LiCuInAlTe$_{4}$ (space group I$\bar{4}$, no. 82), +3% uniaxial strain along [110]; DFT-HSE06; calculated smallest direct gap 2.053 eV
ZnHfN$_{2}$ (space group P3m1, no. 156), +4.5% uniaxial strain along [0001]; DFT-HSE06; calculated smallest direct gap 3.096 eV
4H-ZnS (space group P63mc); MN15; calculated smallest direct gap 4.914 eV; vs experiment: band gap 3.85 eV (4H)
BaSnWO6 (space group P312, #149), same cell size and shape as SrSnWO6; DD-RSH-CAM; calculated smallest direct gap 5.467 eV
NaPS$_{2}$ (space group C2/c, no. 15); DSH; calculated smallest direct gap 2.504 eV
K$_{2}$CaGeO$_{4}$ (space group I$\bar{4}$, no. 82); BEEF-vdW; calculated smallest direct gap 3.421 eV
β-TeO$_{3}$, +2.4% biaxial strain in the (0001) plane; HLE17; calculated smallest direct gap 1.462 eV
BSiSbN$_{4}$ (space group R3, no. 146); DFT-HSE06; calculated smallest direct gap 4.281 eV
K$_{2}$CuIrH$_{6}$ (space group P$\bar{3}$m1, no. 164), -0.5% biaxial strain in the (0001) plane; DFT-PBEsol; calculated smallest direct gap 1.719 eV
K$_{2}$SnSe$_{3}$ (space group P$\bar{1}$, no. 2), -0.5% biaxial strain in the (001) plane; r2SCAN+D3(BJ); calculated smallest direct gap 2.151 eV
PO2 (space group C2); DSH; calculated smallest direct gap 6.710 eV
Cd2Si2P3Sb (space group C2); DFT-HSE06; calculated smallest direct gap 1.475 eV
LiIO$_{3}$ (space group Pmn2$_{1}$, no. 31); DSH; calculated smallest direct gap 5.530 eV; median energy of the optical transitions 9.554 eV
BaAlGaSe4 (space group Ama2), +1.5% uniaxial strain along [001]; DFT-PBEsol; calculated smallest direct gap 2.410 eV
Sn$_{3}$P$_{4}$ (space group P$\bar{4}$3m, no. 215); ωB97X; calculated smallest direct gap 5.584 eV
SnZnS$_{2}$ (space group R3m, no. 160), at 1 GPa; r2SCAN+rVV10; calculated smallest direct gap 1.470 eV
ScSbO$_{3}$ (space group R3m, no. 160); DFT-r2SCAN; calculated smallest direct gap 3.989 eV
CsLiZnS$_{2}$ (space group I$\bar{4}$m2, no. 119); HLE16; calculated smallest direct gap 3.868 eV
LiScNiGe (space group F$\bar{4}$3m, no. 216); DFT-PBEsol; calculated smallest direct gap 1.062 eV
PbSe2 (space group Pa-3), +1.2% biaxial strain in the (111) plane; DFT-HSE06; calculated smallest direct gap 1.227 eV; energy relative to the unstrained cell 0.936 meV/atom; mean in-plane stress, positive in tension 0.400 GPa
BaMgS2O8 (space group P-3m1); DFT-PBEsol; calculated smallest direct gap 5.744 eV
MgLiCuSnS4 (space group I-4), +3% biaxial strain in the (001) plane; RS-DDH+SOC; calculated smallest direct gap 2.330 eV
Na2CuSbS4 (space group I-42m); DFT-PBEsol; calculated smallest direct gap 0.614 eV
SrCu$_{2}$SiS$_{4}$ (space group I$\bar{4}$2m, no. 121); WC; calculated smallest direct gap 1.417 eV; vs experiment: SrCu2SiS4 (P31): smallest direct gap 3.4 eV (powder, diffuse reflectance)
Cs$_{2}$GeCl$_{5}$I (space group I4mm, no. 107); PBEsol+D3; calculated smallest direct gap 0.951 eV
MgSn$_{5}$Te$_{6}$ (space group C2/m, no. 12); DFT-HSE06; calculated smallest direct gap 0.540 eV; hole mass (harmonic mean over directions) 0.087 m_e
CsClF$_{2}$ (space group R$\bar{3}$m, no. 166); r2SCANh; calculated smallest direct gap 5.258 eV
CsYTe$_{2}$ (space group R3m, no. 160), on the lattice of CsBiTe2; DFT-HSE06; calculated smallest direct gap 2.722 eV
monoclinic Ba$_{2}$BiTaO$_{6}$, +2% biaxial strain in the (100) plane; DD-RSH-CAM; calculated smallest direct gap 4.239 eV; vs experiment: Ba2BiTaO6 (R-3): band gap 3.2 eV (film, 40 nm, optical absorption)
TiO$_{2}$(B); BEEF-vdW; calculated smallest direct gap 2.877 eV; vs experiment: TiO2 (anatase, I41/amd): smallest direct gap 3.5 eV
ordered Cd$_{0.25}$Hg$_{0.75}$Te (space group I$\bar{4}$2m, no. 121), at 1 GPa; DFT-HSE06; calculated smallest direct gap 0.367 eV
Zn$_{3}$Al$_{2}$O$_{6}$ (space group R3m, no. 160); DFT-HSE06; calculated smallest direct gap 3.494 eV